Simulation summary

α-Zr (space group P63/mmc)
functional: DFT (PBE)
second-order elastic constant C33: 164 GPa
second-order elastic constant C44: 25.7 GPa
second-order elastic constant C66: 41.3 GPa
experiment: C33 164.8 GPa (single crystal, ultrasonic), C44 32.14 GPa (hcp, single crystal, 298 K), C66 43.2 GPa (α, single crystal, 73 K)

Be2(BO3)(OH) (space group Pbca)
functional: DFT (LDA)
formation enthalpy: -2.7 eV per atom

filled skutterudite LaFe4Sb12
functional: B3LYP
average volume per atom: 25 Å^3/atom

Li2GeO3 (space group Cmc21, No. 36)
functional: PBE+D3
isotropic shear modulus: 42.4 GPa
E (polycrystalline average): 107 GPa
isotropic Poisson ratio ν: 0.262
second-order elastic constant C11: 133 GPa
second-order elastic constant C12: 48.8 GPa
second-order elastic constant C13: 48.9 GPa

akimotoite (MgSiO3) (space group R-3)
functional: rev-vdW-DF2
unit-cell parameter a: 4.766 Å
c: 13.628 Å
experiment: a = 4.746, c = 13.511 Å (akimotoite (ilmenite type), 298 K, X-ray diffraction)

SiI4 (space group Pa-3)
functional: vdW-DF2
average volume per atom: 47 Å^3/atom
experiment: volume 42.98 Å³/atom (diffraction)

Na2CdGe2Se6 (space group Cc, No. 9)
functional: rev-vdW-DF2
unit-cell parameter a: 7.584 Å
unit-cell edge length b: 13.306 Å
c: 12.188 Å
β: 98.32 °

cubic Tl2Cd2(SO4)3
functional: rVV10
bulk modulus B: 37 GPa

BaFeF4 (space group Cmc21, No. 36)
functional: revPBE
remark: of the electrons alone, at long wavelengths
refraction index: 1.62
Δn: 0.0784

α-NiS (space group P63/mmc)
functional: vdW-DF-cx
unit-cell parameter a: 3.417 Å
c: 5.123 Å
experiment: a = 3.439, c = 5.348 Å (NiAs type, form stable above 485 C)

BiMn2O5 (space group Pbam, No. 55)
functional: r²SCAN+U, corrected for spin-orbit coupling
formation enthalpy: -1.8 eV per atom

strontianite (SrCO3)
functional: revPBE
average volume per atom: 14 Å^3/atom
experiment: volume 12.95 Å³/atom (diffraction)